DFT results

r2SCAN+rVV10 gives ScTiPd4Al2 (No. 123) a volume of 15.3 Å³/atom. BLYP+D3(BJ) predicts that Cs2MgCl4 (No. 139) has an energy of formation of -2.34 eV/atom. LDA predicts that PtSn2S3Se3 (No. 156) (remark: doubtful: the gap is so narrow that the bands may be inverted) has a hole mass (harmonic mean over directions) of 1.123 m_e. r2SCAN gives CdZn3Se3Te (No. 156) (ε_[11-20] = +0.75%, uniaxial) a lattice constant a of 4.135 Å, a lattice constant c of 13.79 Å, a density of 5.443 g/cm³, a mean distance to the nearest neighbour of 2.514 Å, a shortest distance from Cd to its first shell of neighbours of 2.629 Å and a longest distance from Cd to its first shell of neighbours of 2.743 Å. CHGNet 0.3.0 (machine-learned potential) predicts that B3 zinc oxide (remark: without LO-TO splitting) has a top optical phonon of 336 cm-1. In the lab, ZnO (P63mc) shows a highest zone-centre phonon of 552 cm⁻¹ (the silent B1 mode, at 10 K, by inelastic neutron scattering, on a single crystal). PBEsol gives KLiTlSb (No. 160) a calculated smallest direct gap of 1.035 eV. GW (G0W0 from HSE06) predicts that BaBO3 (P1) has a calculated smallest direct gap of 6.868 eV. rVV10 gives ZrSn2S2Se4 (No. 156) (+2.4% [0001] uniaxial strain, lateral dimensions fixed) (remark: without LO-TO splitting) a top optical phonon of 295 cm-1. LAK gives α-AgGaO2 (R-3m) (-1% biaxial strain in the (0001) plane) an energy relative to the unstrained cell of 2.756 meV/atom and a mean in-plane stress, positive in tension of -2.948 GPa. LAK gives Ba2ScFeO6 (No. 225) (remark: not the ground state) a volume of 13.2 Å³/atom. r2SCAN gives BaSrHf3S8 (Cm) a mean distance from Sr to its 6 nearest neighbours of 3.007 Å and a mean distance from Ba to its 6 nearest neighbours of 3.085 Å. LDA gives Co2Ir (No. 187) (remark: not the ground state; doubtful: it includes the strain energy of another functional's geometry) an energy of formation of 0.08 eV/atom.